DFT results

| Crystal | Symmetry | Case | Functional | Remark | Result | experimental value |
|---|---|---|---|---|---|---|
| intermetallic Co3Ag2Sn | C2/m, no. 12 | - | PET-OMat-S (machine-learned potential) | - | shear modulus (Hill average) 28.84 GPa; Young's modulus (Hill average) 79.22 GPa; Poisson's ratio (Hill average) 0.373; longitudinal speed of sound in a polycrystal 3.921 km/s; transverse speed of sound in a polycrystal 1.763 km/s; elastic Debye temperature 238.7 K | - |
| NiAs-type SnCu | - | +1% biaxial strain in the (0001) plane | HISS | without LO-TO splitting | highest zone-center phonon 232 cm-1 | - |
| Cs2ScInTe4 (cesium scandium indium telluride) | C2, no. 5 | - | DD-RSH-CAM | - | calculated smallest direct gap 3.372 eV | - |
| intermetallic V9Ti2Re | Cmmm, no. 65 | - | PET-OMat-S (machine-learned potential) | - | transverse speed of sound in a polycrystal 1.740 km/s; elastic Debye temperature 243.9 K | - |
| LiS (lithium sulfide) | P-1, no. 2 | - | DFT (PBEsol) | - | static dielectric constant 10.0 | - |
| Sr2CoAuP2 (strontium cobalt gold phosphide) | P-6m2, no. 187 | - | DFT (PBEsol) | - | lattice constant a 4.078 Å; lattice constant c 8.768 Å; density 6.484 g/cm³; mean distance to the nearest neighbour 2.616 Å | - |
| Ni3S | Cmcm | - | hybrid DFT (HSE06) | doubtful: it relaxed to a cell whose proportions differ from the given one's by over 8% | lowest optical phonon at the zone centre (negative if imaginary) 93.82 cm⁻¹ | - |
| Au1 Cs5 O2 S1 | P4/mmm, no. 123 | - | DFT (PBEsol) | doubtful | hole mass (harmonic mean over directions) 1.671 m_e | - |
| RbKCa2P2 (rubidium potassium calcium phosphide) | P4mm, no. 99 | on the lattice of RbKCa2As2 | DFT (PBEsol) | - | lowest optical phonon at the zone centre (negative if imaginary) 41.95 cm⁻¹ | - |
| ZrVB4 | Immm | - | DFT (r2SCAN) | - | density of states within about 0.2 eV of the Fermi level 0.380 states/eV per atom; Drude plasma energy (mean over directions) 5.193 eV; resistivity times mean free path, ρλ (mean over directions) 9.759 10⁻¹⁶ Ω m² | - |
| Ge2 Mo1 Si1 Ti3 W2 | Amm2, no. 38 | - | MACE-MPA-0 (machine-learned potential) | - | formation energy -0.49 eV/atom | - |
| alpha-V2O5 | Pmmn | +3% biaxial strain in the (100) plane | hybrid DFT (HSE06) | - | calculated band gap 3.60 eV | unstrained V2O5 (Pmmn): optical gap 2.31 eV (powder, diffuse reflectance) |
| NaLi2TaO4 (sodium lithium tantalum oxide) | C2/m, no. 12 | - | DFT (PBEsol) | - | elastic Debye temperature 414.5 K | - |
| Hf1 S1 Se1 | P3m1, no. 156 | at 4 GPa | rVV10 | - | lowest optical phonon at the zone centre (negative if imaginary) 22.78 cm⁻¹ | - |
| Co4Al3Ge (cobalt aluminum germanide) | P4/mmm, no. 123 | -1% biaxial strain in the (001) plane | MACE-MPA-0 (machine-learned potential) | - | lowest optical phonon at the zone centre (negative if imaginary) 111.7 cm⁻¹ | - |
| Ag2ZrTeO6 | R3 | - | DFT (r2SCAN) | - | formation energy -1.55 eV/atom | - |
| Cd3HgS2Se2 | P3m1 | - | DFT (r2SCAN) | - | electron effective mass 0.07 m_e | - |
| Br1 Cl5 Cs1 Ti1 Tl1 | Imm2, no. 44 | - | DFT (r2SCAN) | - | formation energy -1.84 eV/atom | - |
| Al2 Cd1 Se3 Te1 | P1, no. 1 | - | DFT (LDA) | - | calculated band gap 1.60 eV | - |
| Rb2SiP2 | Ibam | on the lattice of K2SiP2 | DFT (r2SCAN) | - | lowest optical phonon at the zone centre (negative if imaginary) 62.70 cm⁻¹; mean electronic relative permittivity 5.138; long-wavelength refractive index (mean over directions) 2.267 | - |
| Al1 As2 Ga2 In1 N2 | Pm, no. 6 | on the lattice of InGa2AlN2P2 | DFT (PBEsol) | - | calculated band gap 0.00 eV | - |
| As1 H1 Sr1 | P2_1/m, no. 11 | - | DFT (PBEsol) | without LO-TO splitting | highest zone-center phonon 1866 cm-1 | - |
| Cd2HgSe3 (cadmium mercury selenide) | Cc, no. 9 | -1.5% biaxial strain in the (001) plane | HSEsol | - | volume 27.6 Å³/atom | - |
| As1 I2 Mg4 P1 | P2/m, no. 10 | - | DFT (PBEsol) | doubtful | mean electronic relative permittivity 7.927; long-wavelength refractive index (mean over directions) 2.816 | - |